[PET-OMat-S (machine-learned potential)] rhombohedral CrInO3 in R3c, No. 161: atomic volume = 12 Å³/atom
[MACE-MPA-0 (machine-learned potential)] orthorhombic TaAgCs2S4 in Fddd, No. 70, +3% uniaxial deformation along [001]: atomic volume = 35 Å³/atom; vs experiment: unstrained TaAgCs2S4 (Fddd): volume = 32.40 Å³/atom (diffraction)
[DFT-LDA] MgY2Ge2 in P4/mbm, +3% biaxial strain in the (100) plane: atomic volume = 22 Å³/atom
[DFT (PBEsol)] monoclinic RuSbS in P2_1/c, No. 14, +0.75% uniaxial deformation along [010]: atomic volume = 18 Å³/atom